DFT results

Ni5CuAg2Ru4 (space group #8), ordered Cm structure with 44% unlike-atom pairs by DFT (r2SCAN) → ΔHf 0.37 eV per atom
Sn2GeN (space group P63/mmc) by DFT (LDA) → density of states N(E) averaged over approximately EF ± 0.2 eV 0.379 states/eV per atom
Ag6TaSb (space group #123) by MACE-MPA-0 (machine-learned potential) → volume 18.9 Å³/atom
CdMg5S2Se4 (space group #1) by PET-MAD-S 1.6 (machine-learned potential) → ΔHf -1.41 eV per atom
C4H4AlI3N2 (space group #2) by HSE06+D3(BJ) → computed bandgap 3.16 eV
Pt5Cr (space group #123) by DFT (r2SCAN) → transverse elastic wave velocity in the polycrystal 2.079 km/s, θD^el 281.8 K
Ga6NiCa (space group #123) by MACE-MPA-0 (machine-learned potential) → B0 59 GPa
HfO2 (space group #60) by GW (G0W0@r2SCAN) → computed bandgap 6.78 eV; vs experiment: HfO2 (phase not stated): band gap = 5.6 eV
CdZnSeTe (space group #156) by hybrid DFT (HSE06) → computed bandgap 1.71 eV
Co3V (space group #139) by DFT (r2SCAN) (remark: doubtful) → volume 11.1 Å³/atom; vs experiment: Co3V (P6/mmm): volume = 11.21 Å³/atom (diffraction)
CsSe3 (space group P-1), +2.4% uniaxial strain along [001] by DFT (r2SCAN) → longest Se bond length in the first coordination shell 2.390 angstrom
GaK3P2 (space group #15) by DD-RSH-CAM → computed bandgap 2.67 eV
Ta4Ru2NiAl9 (space group P4mm) by PET-OMat-S (machine-learned potential) → Hill shear modulus 55.58 GPa, Young's modulus E in the Hill approximation 148.4 GPa, c11 203.6 GPa, c12 124.2 GPa, c13 124.9 GPa, c33 191.7 GPa
Sr2FeCuP2 (space group P-6m2) by DFT (PBEsol) (remark: not the ground state; without LO-TO splitting) → highest phonon wavenumber at q = 0 (without LO–TO splitting) 338 1/cm
Ga6As3P2Sb (space group #8), uniaxial strain ∥ [001]: +3% by DFT (LDA) (remark: doubtful) → RI at 589 nm 4.284, optical constant k at λ = 589 nm 1.683
C6H6N2O2Te (space group #2), pressurized to 0.5 GPa by PET-OMat-S+D3(BJ) (machine-learned potential) (remark: without LO-TO splitting) → highest phonon wavenumber at q = 0 (without LO–TO splitting) 3307 1/cm
Pt3Co3ReMn2V3 (space group #2), (100) biaxial strain, ε = +0.75% by DFT (PBEsol) (remark: doubtful) → longest Co bond length in the first coordination shell 2.640 angstrom, strain component in the direction normal to (100) -0.453 %
C6H14Te5 (space group #5), pressurized to 3 GPa by DFT (LDA) → effective mass of electrons 0.73 m0
L12 Pd3Ti (space group #221), (111) biaxial strain, ε = +2.4% by MEAM (force field) → lowest optical phonon frequency at Γ (imaginary shown as negative) 113.2 1/cm
IrMn (space group P4/mmm), +3.6% shear strain between [110] and [001] by hybrid DFT (HSE06) (remark: doubtful: the result may have an error that comes from the set-up or the analysis) → largest single-site spin moment (m_max) 4.205 μ_B
Mn5SeTe4 (space group #119), in the Cd5SeTe4 lattice by hybrid DFT (HSE06) → B0 31 GPa
Zn2CaO3 (space group #71) by DFT (LDA) (remark: doubtful: it includes the strain energy of another functional's geometry) → ΔHf -2.16 eV per atom
CuAu-ordered CuInS2 (space group P-4m2), +1% uniaxial strain along [110] by MS2 → volume 21.3 Å³/atom; vs experiment: unstrained CuInS2 (I-42d): volume = 21.04 Å³/atom (diffraction)
TaMo7 (space group Immm) by hybrid DFT (HSE06) → volume 15.7 Å³/atom